DFT results

[LDA+SOC] ZrTe₂ [R3̄m]: density of electronic states g(E) within roughly 0.2 eV on either side of the Fermi level = 0.345 states/eV per atom, ⟨v_F⟩ = 4.524 10⁵ m/s
[PET-OMat-S (machine-learned potential)] SrCaNi8Sn4 [I422], +1.6% biaxial strain in the (110) plane: V/N = 17 Å^3/atom
[optB88-vdW] PF₃ [P6₃]: theoretical E_g^dir = 5.931 eV
[PBEsol] V₃Zn [Pm3̄m], (111)-layered antiferromagnetic order (remark: doubtful): magnetic moment per atom = 0.0 μB per atom
[r²SCAN] HfZr3O8 [P1]: electron effective mass = 1.97 m0
[r²SCAN] Pb3Ag2Zn2P4 [P-3m1], on the lattice of Ca3Ag2Zn2P4: density of electronic states g(E) within roughly 0.4 eV on either side of the Fermi level = 0.106 states/eV per atom
[vdW-DF2] Re₃Pd₅ [Cmmm]: density of electronic states g(E) within roughly 0.4 eV on either side of the Fermi level = 1.147 states/eV per atom
[PBEsol+DMFT] V₂Al [Fmmm]: largest lasting magnetic moment of any d shell in the paramagnetic regime = 0.241 μ_B, maximum equal-time d-shell moment = 1.898 μ_B, effective mass enhancement = 1.319
[r²SCAN] Pd₂CdIn₅ [Amm2], under 3 GPa pressure: density of electronic states g(E) within roughly 0.2 eV on either side of the Fermi level = 0.291 states/eV per atom
[PBEsol] Sc₂HfIn [P4/mmm]: theoretical electronic band gap = 0.0 eV
[PET-OMAD-S (machine-learned potential)] Li₃AgSc₄Se₈ [P3̄m1]: second-order elastic constant C44 = 20.93 GPa, isotropic Poisson ratio (VRH) = 0.271, longitudinal wave speed c_L in a polycrystal = 4.290 km s⁻¹, transverse wave speed c_T in a polycrystalline solid = 2.404 km s⁻¹, Debye temperature from elastic wave velocities = 292.5 K
[HSE06] FeInO₄ [I4₁md], lattice parameters set to FeAlO₄ values: magnetic moment per atom = 0.0 μB per atom
[r²SCAN] Mn₄Se₂STe [I4̄2m], lattice parameters set to Zn₄Se₂STe values: mean nearest-neighbour (NN) spacing = 2.411 angstrom, average Mn-site bond length (4 nearest neighbors) = 2.476 angstrom
[PBEsol] CdInBr3 [Pnma], on the lattice of MgInBr3: hole eff. mass (directional harmonic avg.) = 0.807 m0
[HSE12s] Mg4SiGeO8 [F-43m], +1.5% biaxial strain in the (001) plane: theoretical electronic band gap = 6.2 eV
[r²SCAN] W2CrMn [Fm-3m]: density = 14.68 g cm⁻³, mean nearest-neighbour (NN) spacing = 2.593 angstrom, a-axis length = 5.988 angstrom, average W-site bond length (8 nearest neighbors) = 2.593 angstrom
[MACE-MPA-0 (machine-learned potential)] Ta8Ni [I4/mmm]: min. optical phonon freq. at Γ (imag. as negative) = 70.23 cm⁻¹
[EAM (force field)] Ta11W [Cmmm] (remark: without LO-TO splitting): highest optical phonon frequency at Γ = 166 cm⁻¹
[r²SCAN] BiNi2GaO6 [R3], -3.6% biaxial strain in the (11-20) plane: maximum atom-resolved spin moment = 1.478 μ_B, strain-induced change in total energy = 23.63 meV per atom, average in-plane stress (tensile positive) = -10.42 GPa
[GFN1-xTB (tight binding)] In₃Ga₂BP₆ [P3m1] (remark: without LO-TO splitting): highest optical phonon frequency at Γ = 625 cm⁻¹
[LDA] VPt₄ [C2/m], lattice parameters set to VAu₄ values: theoretical electronic band gap = 0.0 eV
[MACE-MPA-0 (machine-learned potential)] BaCa₂Cu₂Ga₂ [R3̄m] (remark: doubtful: it relaxed to a cell whose proportions differ from the given one's by over 8%): ΔH_f = -0.3 eV per atom
[rVV10] gamma-glycine (C₂H₅NO₂): V/N = 8 Å^3/atom; vs measured: volume 7.79 Å³/atom (173 K, diffraction)
[LDA] Pd7Ag [Fm-3m]: V/N = 14 Å^3/atom
[PBEsol] Pd3ZnO6 [Cmmm], -1.5% uniaxial strain along [010]: strong-absorption edge at α = 10 × 10⁴ cm⁻¹ = 1.324 eV, R(589 nm) = 47.38 %, RI at 589 nm = 3.783, Im(ñ) at 589 nm = 2.425, RI at 193 nm = 1.414, Im(ñ) at 193 nm = 1.635
[PBEsol] Ba₂CuPd₃Zn₄ [C222]: theoretical electronic band gap = 0.0 eV
[LAK] K3MoS4 [I-43m]: magnetic moment per atom = 0.1 μB per atom
[mTASK] Cs₂GaH₄F [P4/mmm]: hole eff. mass (directional harmonic avg.) = 1.496 m0
[r²SCAN] Sc₃ZrNi₂ [P4/mmm]: density of electronic states g(E) within roughly 0.2 eV on either side of the Fermi level = 1.020 states/eV per atom
[Tersoff (force field)] hexagonal-diamond Ge [P63/mmc]: V/N = 23 Å^3/atom; vs measured: Ge (Fd-3m): volume 22.63 Å³/atom (diffraction)
[PBEsol] FeCo₃Pd [Imm2]: a-axis length = 2.575 angstrom, b = 3.466 angstrom, length of lattice vector c = 12.94 angstrom, density = 9.754 g cm⁻³, mean nearest-neighbour (NN) spacing = 2.450 angstrom
[DD-r2SCANH] C₂₀H₂₈Cl₂O₄ [P2₁/c]: theoretical electronic band gap = 6.9 eV